1. ordered AlP0.375As0.625 [R3m]: HSEsol calculated max. energy gap near E_F 1.898 eV, calculated occupied-unoccupied gap 1.898 eV
2. Li3SbTe4 [P-43m], P replacing Te, 1 in 16: HSE06 hybrid DFT (remark: doubtful) calculated max. energy gap near E_F 1.001 eV
3. ordered W0.25Mo0.75S2 [Pmm2]: rev-vdW-DF2 calculated max. energy gap near E_F 0.841 eV, calculated occupied-unoccupied gap 0.841 eV
4. In2Ga2NAs3 [Pm], Sn replacing Ga (next to 2 N), 12.5% Sn: DFT (PBE) calculated max. energy gap near E_F 0.551 eV, calculated occupied-unoccupied gap 0.000 eV
5. 3C-GaP, Sb replacing P, 1 in 16: HSE06@PBE calculated max. energy gap near E_F 1.983 eV, calculated occupied-unoccupied gap 1.983 eV; vs experiment: undoped GaP (F-43m): band gap 2.26 eV (300 K)
6. rock-salt PbS, Au replacing Pb, 12.5% Au: DFT (PBE) calculated max. energy gap near E_F 0.433 eV, calculated occupied-unoccupied gap 0.000 eV; vs experiment: undoped PbS (galena, Fm-3m): band gap 0.4 eV
7. ordered AlP0.875As0.125 [Cm]: DFT (PBEsol) calculated max. energy gap near E_F 0.524 eV, calculated occupied-unoccupied gap 0.524 eV
8. HfZr4O10 [I4/m]: HSE03 calculated max. energy gap near E_F 4.732 eV, calculated occupied-unoccupied gap 4.732 eV